* orthorhombic La2RhSn4 (Amm2, No. 38): DFT-PBEsol unit-cell edge length a 4.547 Å, lattice constant b 4.593 Å, c-axis length 17.42 Å, ρ_calc 7.811 g/cm³, mean NN distance 2.852 Å, minimum interatomic distance 2.557 Å
* monoclinic In2GaAlP4 (Pm, No. 6): DFT (r2SCAN) unit-cell edge length a 6.976 Å, lattice constant b 4.013 Å, c-axis length 13.30 Å
* monoclinic Hg2ZnSTe2 (Cm, No. 8), As atom occupying a Te lattice site (AsTe) (site 2 of 4), 25% As substitution: DFT (r2SCAN) unit-cell edge length a 14.53 Å, lattice constant b 4.273 Å, c-axis length 12.26 Å, mean dopant-site bond length (CN = 4) 2.554 Å, volumetric strain based on volume per atom -4.662 %
* Ga2S2Te (I41md): DFT (r2SCAN) unit-cell edge length a 7.138 Å, c-axis length 10.23 Å
* tetragonal Cr2As (P4/nmm, No. 129): DFT (r2SCAN) (remark: doubtful) unit-cell edge length a 3.824 Å, c-axis length 6.351 Å [experimental value: a = 3.592, c = 6.344 Å (Cu2Sb type)]
* monoclinic KCr5Se8 (C2/m, No. 12): DFT (r2SCAN) unit-cell edge length a 18.96 Å, lattice constant b 3.678 Å, c-axis length 9.100 Å
* rhombohedral Sc2InS (R-3m, No. 166): DFT (r2SCAN) unit-cell edge length a 3.573 Å, c-axis length 22.66 Å, ρ_calc 4.709 g/cm³, mean NN distance 2.679 Å, minimum interatomic distance 2.547 Å
* orthorhombic CuBiHfS4 (Imma, No. 74), Zr atom occupying a Hf lattice site (ZrHf), 1-in-4 replacement: DFT (r2SCAN) unit-cell edge length a 7.505 Å, lattice constant b 7.598 Å, c-axis length 10.90 Å, mean dopant-site bond length (CN = 6) 2.598 Å, volumetric strain based on volume per atom 0.202 %
* rhombohedral LiSc2NbO6 (R3, No. 146), Mo atom occupying a Nb lattice site (MoNb), 1-in-4 replacement: hybrid DFT (HSE06) unit-cell edge length a 5.268 Å, c-axis length 14.38 Å, mean dopant-site bond length (CN = 6) 1.970 Å, volumetric strain based on volume per atom -0.364 %
* cubic CuCoCr4S8 (F-43m, No. 216): DFT (r2SCAN) unit-cell edge length a 9.898 Å
* tetragonal RuO2 (P42/mnm, No. 136), Ge atom occupying a Ru lattice site (GeRu), 1-in-8 replacement: DFT (r2SCAN) unit-cell edge length a 4.470 Å, c-axis length 3.088 Å, mean dopant-site bond length (CN = 6) 1.914 Å, volumetric strain based on volume per atom -1.054 %
* BaAgBi (P63/mmc): DFT-PBEsol unit-cell edge length a 4.921 Å, c-axis length 9.122 Å, ρ_calc 7.883 g/cm³, mean NN distance 3.109 Å, minimum interatomic distance 2.841 Å [experimental value: a = 4.942, c = 9.125 Å (293 K, diffraction)]
* Hf2ZrTi2S10 (P3m1): r2SCAN+rVV10 unit-cell edge length a 3.561 Å, c-axis length 29.04 Å
* trigonal Mg3Cd3Se2Te4 (P3m1, No. 156), vanadium atom occupying a Cd lattice site (site 1 of 3), 1-in-9 replacement: DFT (r2SCAN) unit-cell edge length a 4.467 Å, c-axis length 22.02 Å, mean dopant-site bond length (CN = 4) 2.680 Å, volumetric strain based on volume per atom -0.813 %
* MgCd4S5 (I-4): DFT (r2SCAN) unit-cell edge length a 9.224 Å, c-axis length 5.837 Å
* tetragonal KMnCl3 (I4/mcm, No. 140), O atom occupying a Cl lattice site (OCl) (2-fold site), 1-in-24 replacement: hybrid DFT (HSE06) unit-cell edge length a 7.024 Å, c-axis length 9.983 Å, mean dopant-site bond length (CN = 2) 1.840 Å, volumetric strain based on volume per atom -2.050 %